According to a learned potential, at 300 K with vibrations, on a structure that the potential relaxed and DFT didn't, rhombohedral titanium niobium carbide (TiNb2C2) [R-3m, no. 166] has a vibrationally corrected equilibrium volume at 300 K (machine learning interatomic potential) of 12.45 Å³ per atom.
At the a learned potential, at 300 K with vibrations, on a structure that the potential relaxed and DFT didn't level, trigonal niobium carbide (Nb2C) [P-3m1, no. 164] shows a vibrationally corrected equilibrium volume at 300 K (machine learning interatomic potential) of 13.97 Å³ per atom.
At the a learned potential, at 300 K with vibrations, on a structure that the potential relaxed and DFT didn't level, orthorhombic zinc titanium nitride (ZnTi4N3) [Cmcm, no. 63] shows a vibrationally corrected equilibrium volume at 300 K (machine learning interatomic potential) of 11.13 Å³ per atom.
At the a learned potential, at 300 K with vibrations, on a structure that the potential relaxed and DFT didn't level, tetragonal Cr1 Ge1 O4 [I4_1md, no. 109] shows a vibrationally corrected equilibrium volume at 300 K (machine learning interatomic potential) of 9.33 Å³ per atom.
According to a learned potential, at 300 K with vibrations, on a structure that the potential relaxed and DFT didn't, LiScSiO4 [Pnma] has a vibrationally corrected equilibrium volume at 300 K (machine learning interatomic potential) of 10.72 Å³ per atom. Measurements on LiScSiO4 (Pnma) find a volume of 10.70 Å³/atom (diffraction).
At the a learned potential, at 300 K with vibrations, on a structure that the potential relaxed and DFT didn't level, Zr4AlN2 [Cmcm] shows a vibrationally corrected equilibrium volume at 300 K (machine learning interatomic potential) of 15.72 Å³ per atom.
At the a learned potential, at 300 K with vibrations, on a structure that the potential relaxed and DFT didn't level, orthorhombic scandium osmium boride (ScOs3B4) [Cmcm, no. 63] shows a vibrationally corrected equilibrium volume at 300 K (machine learning interatomic potential) of 10.67 Å³ per atom. Experimentally, it has a volume of 10.68 Å³/atom (diffraction).
According to a learned potential, at 300 K with vibrations, on a structure that the potential relaxed and DFT didn't, monoclinic Sb1 Sc3 Se2 [C2/c, no. 15] has a vibrationally corrected equilibrium volume at 300 K (machine learning interatomic potential) of 21.80 Å³ per atom.